{"formula": "M-fergusonite lutetium orthoniobate", "case": "+2.4% [100] uniaxial strain", "xc": "PBEsol", "calculated smallest direct gap [eV]": 3.702}
{"formula": "Mg2TiO4", "sg": "C2/m", "case": "on the lattice of Mg2ZrO4", "xc": "CAM-B3LYP", "calculated smallest direct gap [eV]": 7.214}
{"formula": "Cs₂SiGeH₆", "sg": "Pm, no. 6", "xc": "r²SCANh+SOC", "calculated smallest direct gap [eV]": 3.174}
{"formula": "lanthanum aluminium oxide", "sg": "P6₃/mmc, no. 194", "xc": "r²SCAN+D3(BJ)", "calculated smallest direct gap [eV]": 4.068, "lab value": "LaAlO3 (R-3c): band gap = 5.6 eV (single crystal, optical measurement)"}
{"formula": "Cd2Zn3SSe4", "sg": "R3m", "case": "-1.5% biaxial strain in the (11-20) plane", "xc": "HISS", "calculated smallest direct gap [eV]": 2.314, "strain energy per atom [meV per atom]": 3.867, "average of the two in-plane principal stresses (tension taken as positive) [GPa]": -1.706}
{"formula": "Ca5B3O9F", "sg": "Cm", "case": "-0.75% uniaxial strain along [010]", "xc": "HSE06", "calculated smallest direct gap [eV]": 6.059}
{"formula": "3R-gallium monoselenide", "xc": "DD-PBE0", "calculated smallest direct gap [eV]": 1.698, "lab value": "band gap = 2.1 eV (Photoluminescence)"}
{"formula": "ScAlN2", "sg": "Pmmn", "xc": "SCAN", "calculated smallest direct gap [eV]": 1.285}